Simulation summary

When NiWO4 [P2/c] (spins ferromagnetic) is calculated with B3LYP, the calculated band gap is 3.3 eV. When NiWO4 (P2/c) is measured, the optical gap is 3.0 eV (from a Tauc plot that assumes an indirect gap, at room temperature, by optical absorption, on a platelet of compacted powder).
When tetragonal La2 O6 Ru1 Ti1 [#123] is calculated with SevenNet-l3i5 (machine-learned potential), the shear modulus (Hill average) is 38.66 GPa, the Young's modulus (Hill average) is 108.7 GPa, the elastic constant C11 is 244.2 GPa, the elastic constant C12 is 198.6 GPa, the elastic constant C13 is 140.9 GPa and the elastic constant C33 is 271.3 GPa.
We ran r²SCAN on orthorhombic Al1 Bi2 La1 O6 [#31] and found that its formation energy is -2.3 eV/atom.
When phenacite-type Ge$_{3}$N$_{4}$ is calculated with GGA-PBEsol, the electron effective mass is 0.23 m_e.